Computed values

## pyrite-type palladium diantimonide
PBE results
mean atomic volume: 23.6 A^3/atom
lab value: volume = 22.51 Å³/atom (diffraction)

## MgZrF6 (Cmcm)
r2SCAN results
density: 2.75 g/cc
energy relative to competing phases: 46 meV/atom
atomisation energy per atom: 5.51 eV per atom

## NiW2O6 (#136)
r2SCAN results
bulk modulus B: 236 GPa

## ThPt5Ge (R-3), no spin
r2SCAN results
density: 17.06 g/cc
atomisation energy per atom: 6.34 eV per atom
density of states at the Fermi level: 0.37 per eV per atom

## InSiTe3 (R-3)
PBE results
magnetic moment: 0.00 μB per atom

## Tl3CoCl5 (#140)
PBEsol, on the structure from r2SCAN+U, of the electrons alone, at long wavelengths results
n_PBEsol: 2.179
birefringence Δn calculated with PBEsol: 0.035

## iron antimonate (#109)
r2SCAN with spin-orbit coupling in second variation results
orbital magnetic moment of the most magnetic atom (r2SCAN): 0.012 μ_B

## V3MoN4 (#194)
PBE results
formation enthalpy: -0.97 eV per atom

## Cs2InBi (#110)
r2SCAN results
magnetic moment: 0.00 μB per atom

## MnCuGe (#216), transition: Curie
PBE force theorem results
Curie-Weiss temperature ΘCW from force-theorem exchange parameters: 931 K
width of the magnon spectrum from force-theorem calculations: 156 meV
spin-wave stiffness D from the magnetic force theorem: 532 meV Å²

## CoTaTe (#166)
r2SCAN+rVV10 results
magnetic moment: 0.00 μB per atom

## Rb3Mg4Sb5O18 (#150)
r2SCAN+rVV10 results
shear elastic modulus: 27 GPa
modulus of elasticity: 69 GPa

## Mg2RuZn (#225)
r2SCAN results
formation enthalpy: -0.01 eV per atom

## KSrSb (#62)
PBE results
magnetic moment: 0.00 μB per atom

## KFeSi2O6 (#5)
r2SCAN+U results
density: 2.53 g/cc
lab value: KFeSi2O6 (Fe-leucite, I41/a): density = 2.695 g/cm³ (X-ray density)

## AlF2 (Amm2), no spin
r2SCAN results
formation enthalpy: -3.08 eV per atom